First-principles data

PBEsol predicts that NiAs-type titanium(II) sulfide has a V/N of 14 Å³/atom. In experiments on it, the volume is 15.18 Å³/atom (diffraction).
SevenNet-l3i5 (machine-learned potential) predicts that InGaPSb in R3m, No. 160 (-1.5% uniaxial strain along [11-20]) has a V/N of 28 Å³/atom.